Simulation summary

DFT (PBEsol) gives the magnesium molybdenum silicide MgMo2Si2 (space group P4/mbm) an average DOS within approximately ±0.2 eV of the Fermi level of 0.226 states/eV per atom, a VRH shear modulus G of 114.3 GPa, a Hill Young's modulus EH of 283.9 GPa, an elastic constant C11 of 304.0 GPa, an elastic constant C12 of 97.86 GPa and an elastic constant C13 of 126.8 GPa.
DFT (PBEsol) gives Nb4Ni4Si3Ge (space group I4mm) an average DOS within approximately ±0.4 eV of the Fermi level of 0.695 states/eV per atom, a VRH shear modulus G of 104.4 GPa, a Hill Young's modulus EH of 269.6 GPa, a maximum zone-centre vibrational frequency of the computational cell of 406.9 cm⁻¹, a mixing energy relative to NbNiSi and NbNiGe in the P4/nmm structure of 1.427 meV/atom and a polycrystalline Poisson's ratio ν (Hill average) of 0.291.
OFR2 predicts that the tantalum vanadium nitride Ta2VN3 (space group Amm2) has an average DOS within approximately ±0.2 eV of the Fermi level of 0.083 states/eV per atom.
HSE06 hybrid DFT predicts that the titanium tantalum antimonide Ti5TaSb2 (space group P-4m2) has an atomic volume of 17.6 Å³ per atom.
AM05 predicts that Lu2Ga2SiGe3O14 (space group C2/m) has a harmonic mean of the directional hole effective masses of 1.492 m_e.
optB86b-vdW predicts that K3Bi3TeS2Se3 (space group Cm) has an atomic volume of 30.1 Å³ per atom.
DFT (PBEsol) gives intermetallic TaNb3 (space group P4/nmm) a compression modulus of 188 GPa.
r2SCAN meta-GGA gives Sc2GaAlN4 (space group P4/mmm) a softest optical mode frequency at q = 0 (negative if unstable) of 107.3 cm⁻¹.
r2SCAN+rVV10 predicts that AlBN2 (space group Pm) (ε_biax = +0.75% in the (100) plane) has a calculated band-gap energy of 1.92 eV.
HSE06 hybrid DFT predicts that hcp Ir (space group P63/mmc) has an atomic volume of 14.0 Å³ per atom. When Ir (Fm-3m) is measured, the volume is 14.15 Å³/atom (diffraction).
rVV10 predicts that As4Se5 (space group P21/m) has a mean distance between the selenium site and the 2 closest atoms of 2.465 Å.
DFT (PBEsol) gives Be3ZnSe4 (space group P-43m) a total (electronic + ionic) dielectric constant of 8.4.